First-principles data

r²SCAN+rVV10 run on tetragonal SnNi2Se2 (space group I4/mmm) finished: mean atomic volume = 18.2 Å3/atom
DFT-r2SCAN run on orthorhombic Ta8SbSe (space group Pmma) finished: mean atomic volume = 19.7 Å3/atom
DFT-r2SCAN run on alpha-lead orthovanadate finished: mean atomic volume = 15.3 Å3/atom [experimental value: Pb3V2O8 (R-3m): volume 16.27 Å³/atom (diffraction)]
DFT-r2SCAN run on CuTa23N12 (space group Pm), no spin finished: mean atomic volume = 13.2 Å3/atom
HSE06+D3 run on rhombohedral B15PN16 (space group R3m) finished: mean atomic volume = 9.5 Å3/atom
HSEsol run on rhombohedral In15BeAs15Se (space group R3m) finished: mean atomic volume = 27.1 Å3/atom
HSEsol run on Cs20As4TeS15F8 (space group Cm) finished: mean atomic volume = 35.7 Å3/atom
r²SCAN+rVV10 run on CsNaLiBi (space group P-3m1) finished: mean atomic volume = 35.0 Å3/atom
DFT-r2SCAN run on CsNaCa2Re2O10 (space group P4/nmm) finished: mean atomic volume = 17.9 Å3/atom
DFT-r2SCAN run on trigonal CoFe5Zr2Hf (space group P-3m1) finished: mean atomic volume = 14.7 Å3/atom
DFT-HSE06 run on zinc silicate-I finished: mean atomic volume = 12.5 Å3/atom [experimental value: volume 12.46 Å³/atom (diffraction)]
DFT-r2SCAN run on tetragonal Ta2Cu4La2Ba4O17 (space group P4/mmm) finished: mean atomic volume = 13.1 Å3/atom